Simulation summary

HSE06 predicts that MgFeS₂O₈ [C2/m] (superlattice with 1/1 periodicity) has a total magnetic moment per atom of 0.33 μB/atom.
PBE gives ZrSi₂CGe₂ [Imm2] (remark: doubtful) a density of states within about 0.4 eV of the Fermi energy of 0.394 states/eV per atom.
MEAM (force field) gives MnFeCo₂Ni₂ [P4mm] (superlattice with 1/1 periodicity) a K0 of 186 GPa.
As measured, Li2SrNb2O7 (I4/mmm) has a = 3.958, c = 18.011 Å (diffraction). PBE predicts that Li2SrNb2O7 [I4/mmm] has a theoretical density of 4.574 g/cm³, a mean NN distance of 2.045 Å, a cell parameter a of 3.980 Å, a lattice parameter c of 18.31 Å and a mean Nb–neighbor distance (6 nearest neighbors) of 1.998 Å.